ordered K₀.₆Na₀.₄Cl (Immm)
functional: DFT (LDA)
remark: doubtful: it includes the strain energy of another functional's geometry
E_f: -2.19 eV/atom

bismuth selenoiodide (BiSeI) (Pnma), (010) surface, t_film = 4.2 Å
functional: DFT (LDA)
EA: 4.33 eV
expt.: BiSeI (Pnma): electron affinity 4.1 eV (film, UPS ionisation energy minus the measured optical gap)

(100) AuTlSe₂ surface (I4̄m2), t_film = 5.5 Å
functional: r2SCAN+rVV10
electron work function: 5.06 eV

InGa₃Se₂S₂ (Pm), two-dimensional structure, 1L
functional: PBE+D3(BJ)
cleaving energy: 0.29 J m⁻²

PbGeO2 (Pc)
functional: DFT (LDA)
V/N: 16.5 Å^3/atom

PdIr₃Si₈ (Cmmm)
functional: DFT-PBE
remark: doubtful: it includes the strain energy of another functional's geometry
E_f: -0.43 eV/atom

YScTa₂O₈ (P2), neutral oxygen vacancy (V_O) (next to 1 Sc, 1 Ta and 1 Y), calculated in a cell of 24 atoms
functional: HSE06+D3(BJ)
computed maximum gap around the Fermi energy: 3.609 eV
computed HOMO-LUMO gap: 1.893 eV

YCI, two-dimensional structure
functional: DFT (r2SCAN)
electron work function: 4.41 eV

MgCd₂Hg₂S₂Te₃ (Cm)
functional: DFT (LDA)
E_f: -0.48 eV/atom

Zn₃S₂Se (R3), gallium substituting for zinc (Ga_Zn) (site 2 of 4), 1-in-12 replacement
functional: PBEsol+D3
computed maximum gap around the Fermi energy: 1.431 eV
computed HOMO-LUMO gap: 0.000 eV

(100) AgAl surface (P2/m), t_film = 8.6 Å
functional: PBEsol+D3(BJ)
electron work function: 4.21 eV

HfPtSe₃Te (P3m1)
functional: DFT-PBE
mean density of states in a window of roughly ±0.4 eV centred on E_F: 0.206 states/eV per atom

copper vanadium selenide (Cu₃VSe₄) (P4̄3m), cobalt substituting for copper (Co_Cu), 1-in-12 replacement
functional: PET-OMat-S (machine-learned potential)
substitutional energy: 0.47 eV

cadmium chloride (CdCl₂) (R3̄m), two-dimensional structure, 3 monolayers
functional: DFT (LDA)
electron effective mass m*: 0.36 mₑ

PbGeO₄ (Pmn2₁)
functional: MACE-MPA-0 (machine-learned potential)
modulus of rigidity (Hill average): 70.24 GPa
Hill Young's modulus E_H: 181.7 GPa
maximum phonon frequency at Γ (simulation cell): 678.0 cm⁻¹
ν (Hill average): 0.293
longitudinal acoustic velocity (polycrystalline average): 5.541 km s⁻¹
polycrystalline transverse sound velocity: 2.997 km s⁻¹

BaPbZr2O6 (Amm2)
functional: DFT-PBEsol
lattice parameter along the a axis: 8.318 Å
length of lattice vector b: 5.882 Å
c lattice constant: 5.954 Å